Calculated properties

Crystal	Symmetry	System	Method	Remark	Result	experiment
NiO4Sb	I4_1md	-	r²SCAN	-	volumetric mass density 6.445 g cm⁻³; average nearest-neighbour interatomic distance 1.931 Å; a-axis lattice constant 6.480 Å; lattice constant c 6.000 Å; average distance between Sb and its 6 nearest neighbours 1.982 Å	-
O5Ti2V	C2/c	neutral oxygen interstitial, 32 atoms per supercell	r2SCAN+D3(BJ)	-	cell spin magnetic moment 10 Bohr magnetons; maximum local spin moment 1.849 Bohr magnetons	-
gallium orthotantalate	Pnc2	neutral vacancy on the gallium sublattice, 24 atoms per supercell	DD-r2SCANH	-	calculated largest spacing between adjacent energy levels near the Fermi level 2.672 eV; calculated HOMO-LUMO gap 2.352 eV; cell spin magnetic moment 3 Bohr magnetons; maximum local spin moment 0.800 Bohr magnetons	undoped GaTaO4 (P2/c): band gap 4.61 eV (powder, diffuse reflectance)
As2In5NSb2	Cm	-	GGA-PBEsol	-	D(E) averaged from about 0.4 eV below to about 0.4 eV above EF 0.131 states/eV per atom	-
Cu5GePt2 (100)	Pbam	13.1 Å thick film	r²SCAN	-	E_surf 1.7 J/m2	-
NiAs-type barium monoxide	-	calcium-for-barium substitution, 1 out of 18	r²SCAN	-	substitution energy E_sub -0.1 eV	-
AlBTa (001)	Cmcm	6.2 Å thick film	r²SCAN	-	average nearest-neighbour interatomic distance 2.199 Å; slab thickness d between the centres of the outermost atoms 4.685 Å; shortest interatomic distance d_min 1.751 Å	-
Hf2N3Y2	C2/m	-	EV93	-	D(E) averaged from about 0.2 eV below to about 0.2 eV above EF 0.326 states/eV per atom	-
Ag2Pd2Sr7	Imm2	neutral vacancy on the strontium sublattice (next to 3 Ag and 2 Pd), 33 atoms per supercell	r²SCAN	doubtful: the result may have an error that comes from the set-up or the analysis	mean outward relaxation of the nearest neighbours around the defect 0.076 Å	-
Cu3PdPt2 (110)	P4/mmm	5.8 Å thick film	r²SCAN	-	D(E) averaged from about 0.2 eV below to about 0.2 eV above EF 0.839 states/eV per atom	-
Al4Au3La2Si2	Cmmm	neutral interstitial boron atom, 33 atoms per supercell	GGA-PBEsol	-	D(E) averaged from about 0.4 eV below to about 0.4 eV above EF 0.333 states/eV per atom	-
Nb5Se2	I4/mmm	antimony-for-niobium substitution (8-fold site), 1 out of 25	r2SCAN+D3(BJ)-ATM	-	D(E) averaged from about 0.4 eV below to about 0.4 eV above EF 0.662 states/eV per atom	-
WC-type ruthenium monoboride	-	platinum-for-ruthenium substitution, 1 out of 18	GGA-PBEsol	-	D(E) averaged from about 0.4 eV below to about 0.4 eV above EF 0.304 states/eV per atom	-
ilmenite-type zinc tin trioxide	R-3	molybdenum-for-zinc substitution, 1 out of 8	r²SCAN	-	a-axis lattice constant 5.335 Å; lattice constant c 14.15 Å; average nearest-neighbor distance at the 6-coordinate dopant site 2.134 Å; relative change in mean atomic volume 1.981 %	-
InN2Zr4	Cmcm	neutral vacancy on the nitrogen sublattice, 28 atoms per supercell	r2SCAN+SOC	-	D(E) averaged from about 0.4 eV below to about 0.4 eV above EF 0.445 states/eV per atom	-
BaCuSe3Y (010)	P2_1/m	4.1 Å thick film	HISS	-	calculated minimum direct band gap 3.257 eV	-